First-principles data

DFT (PBE) gives hexagonal GaSn₂N (space group P6₃/mmc) a V/N of 19.7 A^3/atom.
PBE+D3(BJ) gives orthorhombic TaWMo₂S₈ (space group Imm2) a V/N of 17.6 A^3/atom.
MACE-MPA-0 (machine-learned potential) gives monoclinic Na₄RuPtSb₄ (space group C2/m) (+0.75% uniaxial strain along [010]) a V/N of 25.9 A^3/atom.
SevenNet-0+D3(BJ) (machine-learned potential) predicts that BaSbCl (space group Cc) (+1% uniaxial strain along [010]) (remark: doubtful: it relaxed to a cell whose proportions differ from the given one's by over 8%) has a V/N of 36.9 A^3/atom.
PET-OMAD-S (machine-learned potential) predicts that cubic LuGa₃ (space group Pm3̄m) has a V/N of 17.8 A^3/atom. As measured, it has a volume of 18.11 Å³/atom (diffraction).
PET-OMat-S+D3(BJ) (machine-learned potential) gives Sb2SeTe2 (space group R3m) a V/N of 29.9 A^3/atom. When Sb2SeTe2 (R-3m) is measured, the volume is 30.32 Å³/atom (302 K, diffraction).
WC gives rhombohedral In₄P₂NSb (space group R3m) (+1% biaxial strain in the (0001) plane) a V/N of 25.6 A^3/atom.
PBE+U gives tetragonal K₃CdFe₂F₉ (space group P4/mmm) a V/N of 15.8 A^3/atom.
DFT (PBE) predicts that orthorhombic KLaZr₂O₆ (space group Pmm2) (at 2 GPa) has a V/N of 14.3 A^3/atom.
DFT-LDA predicts that hexagonal Ag₃Sb (space group P6₃/mmc) has a V/N of 19.5 A^3/atom. As measured, Ag3Sb (Pmm2) has a volume of 18.69 Å³/atom (diffraction).
PET-OMat-S (machine-learned potential) predicts that cubic Co₃PbN (space group Pm3̄m) has a V/N of 12.2 A^3/atom.
PBE+U predicts that tetragonal ordered Ca₀.₅Sr₀.₅TiO₃ (space group P4mm) (remark: doubtful) has a V/N of 12.1 A^3/atom.
DFT (PBE) predicts that rhombohedral LaFeO₃ (no spin) has a V/N of 11.4 A^3/atom. When LaFeO3 (Pnma) is measured, the volume is 12.14 Å³/atom (275 K, diffraction).
DFT (PBEsol) predicts that hexagonal SnO₂ (space group P6₂22) has a V/N of 22.6 A^3/atom. Experimentally, SnO2 (P42/mnm) has a volume of 11.97 Å³/atom (diffraction).
DFT (PBEsol) gives monoclinic ScLuSi₂O₇ (space group C2) a V/N of 12.0 A^3/atom.
DFT-LDA predicts that monoclinic Ta₂NbN₃ (space group Cm) has a V/N of 10.5 A^3/atom.
DFT (PBEsol) predicts that orthorhombic HfVTi₂O₈ (space group Cmmm) (-1.6% uniaxial strain along [100]) has a V/N of 10.6 A^3/atom.
SevenNet-0 (machine-learned potential) gives rhombohedral K2Sn2O3 (space group R-3m) a V/N of 22.6 A^3/atom. As measured, K2Sn2O3 (R-3m) has a volume of 21.28 Å³/atom (diffraction).
DFT (PBE) gives trigonal Li₂CaMgP₂O₈ (space group P3̄) a V/N of 10.7 A^3/atom.
MACE-MPA-0 (machine-learned potential) predicts that monoclinic CrFeCo₂N₄ (space group Cm) (-1% biaxial strain in the (001) plane) has a V/N of 9.4 A^3/atom.
r2SCAN meta-GGA predicts that In2AlSb3 (space group I-4m2) (+1% biaxial strain in the (001) plane) has a V/N of 33.5 A^3/atom.
DFT (PBEsol) gives HfSiO4 (space group Cmmm) a V/N of 10.1 A^3/atom. Experiment gives HfSiO4 (I41/amd) a volume of 10.73 Å³/atom (diffraction).
rev-vdW-DF2 gives hexagonal SnO (space group P6₃mc) a V/N of 20.1 A^3/atom. As measured, SnO (P4/nmm) has a volume of 17.48 Å³/atom (diffraction).
EAM (force field) predicts that orthorhombic Ta₄NiAl₁₁ (space group C222) (-2% biaxial strain in the (001) plane) (remark: doubtful: it relaxed to a cell whose proportions differ from the given one's by over 8%) has a V/N of 17.1 A^3/atom.